crystal; symmetry; system; method; remark; result; experiment
L10 MnPd; -; -2.25% [110] uniaxial strain; HSE12s; -; volume 15.7 A^3/atom; unstrained MnPd (P4/mmm): volume 14.84 Å³/atom (diffraction)
SbI3Br2Cl6; P-1, triclinic; P = 6 GPa; r²SCAN+D3(BJ); -; lowest Γ-point phonon frequency excluding acoustic modes (imaginary reported as negative) 64.35 1/cm; -
Li2Tl2STe3; C2, monoclinic; +0.5% (001) biaxial strain; GGA-PBEsol; without LO-TO splitting; highest Γ-point phonon frequency 387 1/cm; -
Sc8Zr2MgZn; I4/mmm, tetragonal; -; GGA-PBEsol; -; volume 22.2 A^3/atom; -
NiCuIn; F-43m, cubic; -; r2SCAN meta-GGA; -; volume 16.3 A^3/atom; -
HfSiC2; P63mc, hexagonal; -; PET-MAD-S 1.6 (machine-learned potential); -; volume 13.1 A^3/atom; -
BaSrCa2P2O; I4mm, tetragonal; +0.5% [001] uniaxial strain; HISS; -; lowest Γ-point phonon frequency excluding acoustic modes (imaginary reported as negative) 84.35 1/cm; -
MgCd2S2Se; Imm2, orthorhombic; -; PET-MAD-S 1.6+D3(BJ) (machine-learned potential); -; lowest Γ-point phonon frequency excluding acoustic modes (imaginary reported as negative) 47.75 1/cm; -
CaPdPtGe2; I-4m2, tetragonal; -; PET-OMAD-S (machine-learned potential); -; enthalpy of formation -0.76 eV atom⁻¹; -
CaSn2; Cmcm, orthorhombic; -; MS0; doubtful; DOS within ~0.2 eV of EF 0.591 states/eV per atom; -
YbNi4Cd; F-43m, cubic; ε_biax = -3% in the (111) plane, all other strains zero; SevenNet-0 (machine-learned potential); without LO-TO splitting; highest Γ-point phonon frequency 314 1/cm; -
Sc4GaN5; Immm; -; GGA-PBEsol; -; volume 10.8 A^3/atom; -
MgHgO2; Pmmn, orthorhombic; -; HSEsol; -; calculated E_gap 0.62 eV; -
kesterite Cu2ZnGeTe4; -; -; HISS; -; calculated Eg (direct) 1.267 eV; -
Cd2Sn3O8; C2/m; at 4.5 GPa; HSE06 hybrid DFT; -; calculated Eg (direct) 3.125 eV; -
Ti2PtPdSi2; Pmn21; -; GGA-PBEsol; -; lowest Γ-point phonon frequency excluding acoustic modes (imaginary reported as negative) 87.96 1/cm; -
TiNi3; Fmmm; -; DFT-LDA; -; DOS within ~0.4 eV of EF 0.972 states/eV per atom; -
Co3Si; Pm-3m, cubic; -; HSE06 hybrid DFT; -; "DOS within ~0.2 eV of EF 0.274 states/eV per atom; spin polarisation near the Fermi level -5.81 %; largest local magnetic moment (spin contribution) 1.776 Bohr magnetons"; -
Ca4MgTe3S2; Imm2, orthorhombic; -; revTPSS; doubtful: it includes the strain energy of another functional's geometry; enthalpy of formation -1.73 eV atom⁻¹; -
Mg5SSe4; I4/mmm; -1.5% biaxial strain in the (001) plane; CAM-B3LYP; doubtful: the k-mesh, or the interpolation on it, may be too coarse; calculated Eg (direct) 6.650 eV; -
B2 ScAl; -; -; DFT-LDA; -; volume 18.1 A^3/atom; -
Mn2Fe2PdNi; P2/m; -; DFT-LDA; -; volume 10.7 A^3/atom; -
BaCu2Al; R-3m, rhombohedral; -; MS2; -; volume 22.5 A^3/atom; -
MgLa2SnO6; R-3; +1.6% uniaxial strain along [0001]; HISS; without LO-TO splitting; highest Γ-point phonon frequency 717 1/cm; unstrained MgLa2SnO6 (P21/c): highest zone-centre phonon 668.6 cm⁻¹ (powder, Raman)
CoPt3Al4; R3, rhombohedral; -; r²SCAN+rVV10; -; DOS within ~0.2 eV of EF 0.581 states/eV per atom; -
NaO3; P21, monoclinic; -; r2SCAN meta-GGA; -; lowest Γ-point phonon frequency excluding acoustic modes (imaginary reported as negative) 79.59 1/cm; -
LiNbO3-type MgTiO3; -; -0.5% [0001] uniaxial strain; HLE17; -; calculated Eg (direct) 3.498 eV; unstrained MgTiO3 (geikielite, R-3): band gap 3.7 eV
SnGe5Se5Te; P3m1, trigonal; -; HSE06 hybrid DFT; -; calculated Eg (direct) 0.724 eV; -
Ta3Sn; Pm-3n, cubic; -3.6% (001) biaxial strain; HSE12s; -; volume 17.7 A^3/atom; unstrained Ta3Sn (Pm-3n): volume 18.36 Å³/atom (diffraction)
CsRbLi2Mg2O4; Cm, monoclinic; -; HSE06 hybrid DFT; doubtful: it includes the strain energy of another functional's geometry; mixing energy relative to CsLiMgO2 and RbLiMgO2 in the C2/m structure 3.833 meV per atom; -
ScAl3N4; P3m1, trigonal; -2% (0001) biaxial strain; GGA-PBEsol; -; volume 11.1 A^3/atom; -
ScZrTi2Sb2; I4mm; -; TM; -; enthalpy of formation -0.78 eV atom⁻¹; -